DFT results

compound, symmetry, system, method, remark, result, measured
NaICl2, R-3m, -, PBE, -, volume per atom 34.1 Å^3/atom, -
Co(NH2)2, No. 72, -, r2SCAN+rVV10, -, ΔHf -0.18 eV/atom, -
MnSb2Te4, R-3m, -, PBE, -, total magnetic moment per atom 0.00 μ_B/atom, -
LiNbO3-type MnTiO3, -, start: HSE06, G₀W₀@HSE06, -, G₀W₀(HSE06) fundamental gap 3.98 eV; smallest direct QP gap between same-spin bands from one-shot GW on HSE06 4.00 eV; splitting between majority- and minority-spin conduction band edges in HSE06-based G0W0 0.00 eV; valence band edge spin splitting (HSE06+G0W0) 0.00 eV, -
LuCrO3, No. 62, transition: Néel, r2SCAN+U fit to orders, -, Weiss constant from a fit to ordered spin states -73 K; magnon bandwidth from energy mapping 13 meV; magnon speed from a fit to the energies of magnetic configurations 4.7 km/s, -
wurtzite MnTe, -, -, r2SCAN, -, calculated Eg (direct) 2.11 eV, "MnTe (P63mc): smallest direct gap = 2.7 eV (film, UV-Vis absorption)"
MnAs2O6, No. 162, -, r2SCAN+U+rVV10, -, ΔHf -1.64 eV/atom, -
CrCl, P4/nmm, -, r2SCAN+U, -, largest atom-resolved magnetic moment 3.99 μ_B; volume magnetization μ0M 0.00 T; E(lowest non-FM order) − E(FM) -174 meV per magnetic atom, -
SmVO4, No. 141, -, HSE06, 4f levels left out, calculated energy band gap 4.51 eV, -
LuYMgCd, No. 216, -, r2SCAN, -, ΔHf -0.21 eV/atom, -
K4NiGe4, No. 82, -, r2SCAN, -, volume per atom 34.2 Å^3/atom, -
AgBiOS, No. 129, -, r2SCAN+D4, -, mass per unit volume 8.60 g/cm^3; energy above the convex hull of competing phases 1 meV atom⁻¹, -
Cs4Pd2Sn9, No. 107, -, PBE, -, total magnetic moment per atom 0.00 μ_B/atom, -
Li4MgSe3, No. 44, -, DD-r2SCANH with spin-orbit coupling, -, energy by which the lowest direct gap exceeds the band gap with the DD-r2SCANH functional 0.15 eV, -
NbI3Br2, No. 12, -, HSE06, -, calculated Eg (direct) 1.75 eV, -
Sr3La2W2O12, No. 148, -, r2SCAN+rVV10, -, mass per unit volume 6.84 g/cm^3; energy above the convex hull of competing phases 64 meV atom⁻¹; cohesive energy (E_coh) 6.57 eV/atom, -